LaLuF6 [P2/m] (lattice fixed to that of YLuF6) was studied in DFT-PBEsol (remark: doubtful), where its mean nearest-neighbour distance equals 2.196 angstrom.
Sc3PbC [Pm-3m] was studied in DFT-PBE, where its atomic volume equals 18.9 Å³ per atom.
Within PET-MAD-S 1.6 (machine-learned potential), rutile WO2 [P42/mnm] (-0.8% biaxial strain in the (001) plane) is found to have an E_strain of 2.974 meV per atom and an average in-plane stress (σ_xx + σ_yy)/2 (tensile > 0) of -5.458 GPa.
Within DFT-PBEsol, ZrGeSi [F222] (lattice fixed to that of TiGeSi) is found to have a calculated bandgap of 0.00 eV.
ordered In0.6Ga0.4P0.8As0.2 [R3m] (ε_[0001] = +0.75%, uniaxial) was studied in DFT-PBE (remark: doubtful: the gap is so narrow that the bands may be inverted), where its electron effective mass m* equals 0.03 m_0.
NaMn2InTe4 [I-42m] (ε_[110] = +3%, uniaxial) was studied in DFT-r2SCAN (remark: doubtful), where its directional harmonic mean hole mass ⟨1/m_h*⟩⁻¹ equals 1.732 m_0.
ordered ScIn0.5Ga0.5O3 [R-3] (100% unlike-species pairs, R-3 ordering) was studied in MACE-MPA-0 (machine-learned potential), where its atomic volume equals 11.8 Å³ per atom.
Within PBE+D3(BJ), AlCl3 [C2/m] (-2.25% isotropic strain within the (001) plane) is found to have a static dielectric constant of 5.5.
Within DFT (LDA), ordered Zn2Sn0.25Si0.25Ge0.5 [I4/mmm] is found to have a crystallographic density D_x of 6.513 g/cm3, a mean nearest-neighbour distance of 2.501 angstrom, a lattice constant a of 6.104 angstrom, a length of lattice vector c of 11.15 angstrom and a mean bond length between the Zn site and its 10 nearest neighbours of 2.809 angstrom.
ordered WSe1.75Te0.25 [Pm] (+0.8% isotropic strain within the (001) plane) was studied in r2SCAN+D3(BJ), where its calculated E_g^dir equals 1.254 eV.
Within DFT-PBE, ordered Sc0.25Ga0.5Al0.25N [P-42m] is found to have a calculated bandgap of 2.58 eV.
Within DFT (LDA), zinc-blende SrO [F-43m] is found to have a calculated bandgap of 2.42 eV. In the lab, SrO (phase not stated) shows a band gap of 5.7 eV (indirect, approximate).
Within rSCAN, Nb2Ru4CuAl3 [Amm2] (+1.6% isotropic strain within the (010) plane) is found to have a calculated bandgap of 0.00 eV.
Within LAK, ordered InGa0.5Al0.5O3 [P-6m2] (remark: doubtful: it includes the strain energy of another functional's geometry) is found to have a heat of formation of -2.38 eV atom⁻¹.
Within PET-OMat-S (machine-learned potential), Mo3ZnN [Pm-3m] is found to have a heat of formation of -0.11 eV atom⁻¹.
SbF3 [Fm-3m] was studied in PET-OMAD-S (machine-learned potential) (remark: without LO-TO splitting), where its highest Γ-point phonon frequency equals 353 cm-1.
A two-dimensional (2D) nanosheet of BN was studied in DFT-PBEsol, where its electron affinity χ equals 1.25 eV.
Within DFT-PBE, Fe5B2Si [I4/mcm] (ε_[001] = -0.75%, uniaxial) is found to have an atomic volume of 9.8 Å³ per atom.
ordered Hf0.5Zr0.5GeO4 [I-4] was studied in DFT-r2SCAN, where its calculated E_g^dir equals 4.811 eV.
Within PET-OMat-S (machine-learned potential), Mg2LuB6 [Cmmm] is found to have a heat of formation of -0.31 eV atom⁻¹.
Li2BiNbO6 [R-3] was studied in DFT-PBEsol (remark: without LO-TO splitting), where its highest Γ-point phonon frequency equals 752 cm-1.
Within DFT-PBEsol, VN [P6_3/mmc] (-2% isotropic strain within the (0001) plane) is found to have an atomic volume of 8.2 Å³ per atom. As measured, unstrained VN (Fm-3m) has a volume of 8.82 Å³/atom (293 K, diffraction).
ordered CuIn0.5Ga0.5O2 [P2/m] (uniaxial strain ∥ [100]: -3%, transverse dimensions constant) was studied in DFT (LDA), where its E_strain equals 8.526 meV per atom and its uniaxial stress (+ tensile, − compressive) equals -7.380 GPa.
δ-TiN (at 6 GPa) was studied in MEAM (force field) (remark: without LO-TO splitting), where its highest Γ-point phonon frequency equals 485 cm-1.
Within DFT (LDA), K5CuSb2 [R-3m] (+2.4% isotropic strain within the (0001) plane) is found to have a calculated E_g^dir of 0.973 eV.
Within DFT-r2SCAN, BiNbTe4 [Imma] (+0.5% isotropic strain within the (010) plane) is found to have a d_max from Te to its first coordination shell of 3.396 angstrom and a strain along the (010) plane normal of -0.595 %.
Within PET-MAD-S 1.6 (machine-learned potential), Ti2W5 [Fmmm] (uniaxial strain ∥ [001]: +1.5%, transverse dimensions constant) is found to have an E_strain of 3.229 meV per atom and a uniaxial stress (+ tensile, − compressive) of 4.238 GPa.
Al3GaSb2As2 [Cmm2] was studied in DFT-PBEsol, where its atomic volume equals 25.9 Å³ per atom.
AlTaO2Se2 [Cmmm] was studied in PET-OMat-S (machine-learned potential), where its atomic volume equals 16.1 Å³ per atom.
SnZr2CGe2 [P3m1] was studied in r2SCAN+rVV10, where its atomic volume equals 21.7 Å³ per atom.
Within DFT-PBEsol, Zr4VCr2N7 [C2/m] is found to have a magnetization M of 0.48 μB per atom.
Within DFT-r2SCAN, L12-ordered Au3Cu (ε_[001] = -1%, uniaxial) is found to have a crystallographic density D_x of 16.83 g/cm3, a mean nearest-neighbour distance of 2.830 angstrom, a min. Cu–1NN distance of 2.830 angstrom, a d_max from Cu to its first coordination shell of 2.850 angstrom and a mean transverse normal strain of 0.440 %.